InGaAlAs$_3$ (space group Imm2, #44) was studied in HSE06, where its calculated largest gap near E$_F$ equals 1.181 eV and its calculated energy of the lowest unoccupied state relative to the highest occupied state equals 1.181 eV. Ga$_3$Al$_2$P$_5$ (space group Cm, #8) was studied in LDA, where its formation enthalpy equals -0.49 eV/atom. Ge substituting for Sb in Bi2SbSe3 (space group P-3m1) (1 in 4) was studied in r2SCAN, where its lattice constant a equals 4.522 Å, its c equals 9.140 Å, its avg. dopant–NN distance (6 neighbors) equals 2.911 Å and its change in cell volume per atom equals -1.016 %. Mg$_4$SnGeSi$_2$N$_8$ (space group P1, #1) was studied in PBEsol, where its formation enthalpy equals -0.89 eV/atom. Within PBEsol, the point defect Pt$_\text{Ag}$ in AgTa$_2$Sb$_3$ (space group P$\bar{4}$m2, #115) (substituted fraction x = 1/4) is found to have an electronic DOS in a window of about ±0.4 eV centered on the Fermi energy of 0.513 states/eV per atom. The neutral point defect S$_\text{Se}$ (site 2 of 2) in Cd$_6$S$_3$Se$_2$Te (space group Cm, #8) (36-atom supercell, elemental reference states) was studied in PBEsol, where its ΔE$_f$ equals -0.12 eV. Within WC, the neutral point defect Mn$_\text{Sr}$ in K2NiF4-type Sr$_2$MnO$_4$ (28-atom supercell) is found to have a calculated largest gap near E$_F$ of 0.220 eV and a calculated energy of the lowest unoccupied state relative to the highest occupied state of 0.000 eV. Zn$_2$PBr (space group P3m1, #156) was studied in SevenNet-l3i5+D3(BJ) (machine-learned potential), where its formation enthalpy equals -0.42 eV/atom. The neutral point defect O$_\text{i}$ in MoSiC$_2$ (space group R3m, #160) (28-atom supercell, elemental reference states) was studied in PBEsol (remark: doubtful: it includes the strain energy of another functional's geometry), where its ΔE$_f$ equals -0.58 eV. A (100) slab of TiFe$_3$Co$_2$ (space group Cmmm, #65) (6.0 Å thick) was studied in PBE (remark: doubtful), where its surface energy σ equals 2.31 J/m^2. Within PBE, PbGeSSe (space group Pmn21) is found to have a formation enthalpy of -0.39 eV/atom. Within PBE, L11 PtCu is found to have an electronic DOS in a window of about ±0.4 eV centered on the Fermi energy of 0.530 states/eV per atom. Within PBE+D3(BJ), a (010) slab of MgCdZn$_2$O$_4$ (space group Amm2, #38) (12.0 Å thick) (remark: doubtful: it includes the strain energy of another functional's geometry) is found to have a surface energy σ of 2.61 J/m^2. The point defect Sb$_\text{Te}$ in MgCdTe$_2$ (space group P$\bar{4}$m2, #115) (substituted fraction x = 1/16) was studied in PBEsol, where its substitutional energy equals 2.00 eV. Within r2SCAN, the point defect N$_\text{B}$ (site 1 of 2) in Ta$_3$V$_3$B$_4$ (space group P2/m, #10) (with 25% nitrogen) (remark: doubtful: the average over energy may be far from the value at the Fermi level itself, and can even change the other way) is found to have an electronic DOS in a window of about ±0.4 eV centered on the Fermi energy of 0.347 states/eV per atom. As measured, SrTe (Fm-3m) has an electron affinity of 2.4 eV (temperature dependence of conductivity and thermionic emission). A (110) slab of B1 SrTe (4.8 Å thick) was studied in WC, where its CBM depth below vacuum equals 1.63 eV. Within PBEsol, the point defect Pb$_\text{Al}$ in Ga$_3$AlO$_6$ (space group R3, #146) (substituted fraction x = 1/4) (remark: doubtful: it includes the strain energy of another functional's geometry) is found to have a substitutional energy of 7.47 eV. Cs$_3$KAg$_4$Ti$_2$Te$_8$ (space group Amm2, #38) was studied in PBEsol, where its cell volume per atom equals 33.6 Å³/atom. A (11$\bar{2}$0) slab of VNbCN (space group P3m1, #156) (7.2 Å thick) was studied in PBE, where its electronic DOS in a window of about ±0.2 eV centered on the Fermi energy equals 0.781 states/eV per atom. Within LDA, In$_3$Al$_3$Ga$_2$As$_8$ (space group Pm, #6) is found to have a cell volume per atom of 24.0 Å³/atom. Within PBE, the neutral point defect V$_\text{Mn}$ (next to 8 Mn) in Mn$_3$Si (space group Fm$\bar{3}$m, #225) (32-atom supercell) is found to have an average nearest-neighbor outward relaxation at the defect site of -0.099 Å and a largest displacement of a host atom of 0.099 Å. An isolated sheet of In$_3$Te$_4$ (space group R$\bar{3}$m, #166) (2-layer) was studied in PBE+D3(BJ), where its cleaving energy equals 0.47 J/m^2. A (010) slab of Ga$_2$AlPAs$_2$ (space group Imm2, #44) (5.9 Å thick) was studied in HSE06@PBE, where its ionization potential equals 5.78 eV. The (010) surface of β-AuSe (space group C2/m) (3.7 Å film) was studied in r2SCAN (remark: doubtful: it includes the strain energy of another functional's geometry), where its surface energy σ equals 0.64 J/m^2.